First-principles data

[r2SCAN+rVV10] CdGeO2 [P4mm], at 1 GPa: a = 3.678 Å, lattice parameter c = 3.981 Å, D_calc = 6.694 g/cm^3, mean distance to the closest neighbouring atom = 2.066 Å, avg. NN distance at the Ge site (4 neighbors) = 2.002 Å
[GGA-PBE] Ag4SSe [Amm2]: calculated Eg = 0.69 eV
[MACE-MPA-0 (machine-learned potential)] triiron silicide (Fe3Si) [Pm-3n]: atomic volume = 11.3 A^3/atom [observed: Fe3Si (Fm-3m): volume 11.24 Å³/atom (diffraction)]
[GGA-PBE] Ti3Pd5 [P4/mmm]: density of states within about 0.2 eV of the Fermi energy = 0.675 states/eV per atom
[SCAN] Ru2Co2NiSi10 [R3m]: density of states within about 0.4 eV of the Fermi energy = 0.315 states/eV per atom
[GGA-PBE] Ba2SrTi3O9 [Pmm2], -1.2% uniaxial strain along [001]: atomic volume = 13.0 A^3/atom
[LAK] tetragonal cesium lead triiodide: electron band mass = 0.21 m₀
[PBE+D3(BJ)] ceria (CeO2) [Fm-3m], +1% uniaxial strain along [110]: E(ε) − E(0) = 0.643 meV per atom, σ_uniaxial (tensile > 0) = 1.518 GPa
[PET-OMat-S (machine-learned potential)] Pb7S5Te2 [C2/m], -0.75% uniaxial strain along [010]: atomic volume = 29.3 A^3/atom
[PW91] Ruddlesden-Popper strontium orthotitanate [I4/mmm], -2% biaxial strain in the (110) plane (remark: doubtful): electron band mass = 0.61 m₀
[MS2] Pd2InAs [Pmn2_1] (remark: doubtful: it includes the strain energy of another functional's geometry): formation enthalpy = -0.48 eV per atom
[GW (G0W0 from PBE)] rhombohedral LAO: calculated Eg = 5.83 eV [observed: band gap 5.6 eV (perovskite)]
[GGA-PBEsol] MnFe2Pt4Pd5 [Pmmm]: net magnetic moment μ = 1.08 μB per atom
[GGA-PBEsol] potassium lutetium tetrafluoride (KLuF4) [R-3m]: D_calc = 5.398 g/cm^3, lattice parameter c = 20.69 Å, avg. NN distance at the K site (6 neighbors) = 2.617 Å [observed: KLuF4 (phase not stated): density 5.2 g/cm³]
[PET-OMat-S (machine-learned potential)] InGa2Sb3 [Imm2]: lowest zone-center optical phonon frequency (negative if imaginary) = 43.81 cm^-1
[GGA-PBEsol] L11 NiCu [R-3m]: atomic volume = 10.8 A^3/atom
[GGA-PBEsol] SnCdS2 [P4/mmm]: formation enthalpy = -0.48 eV per atom
[GGA-PBEsol] TiHf2NbO8 [P2], -0.75% uniaxial strain along [010]: maximum local spin moment = 0.419 μ_B, E(ε) − E(0) = 0.317 meV per atom, σ_uniaxial (tensile > 0) = -0.802 GPa
[HSE06@PBE] MgCdSe2 [R3m], on the lattice of MgZnSe2: calculated Eg = 2.53 eV
[GGA-PBEsol] NaSbF6 [Fm-3m], -0.8% uniaxial strain along [110] (remark: without LO-TO splitting): highest-frequency Γ mode without LO–TO splitting = 630 cm^-1
[r2SCAN meta-GGA] BaPtZnGa [R3m]: density of states within about 0.2 eV of the Fermi energy = 0.444 states/eV per atom, Fermi-surface average of vF = 5.956 10⁵ m/s
[Buckingham (force field)] rutile titanium dioxide [P4_2/mnm], +1.5% biaxial strain in the (001) plane: atomic volume = 10.3 A^3/atom [observed: unstrained TiO2 (P42/mnm): volume 10.41 Å³/atom (diffraction)]
[RPBE] Ru5Co4Ni [P4/mmm] (remark: doubtful: it includes the strain energy of another functional's geometry): formation enthalpy = 0.37 eV per atom
[DFT-LDA] In2SeS [R3m], -1.5% uniaxial strain along [0001]: E(ε) − E(0) = 0.924 meV per atom, σ_uniaxial (tensile > 0) = -0.549 GPa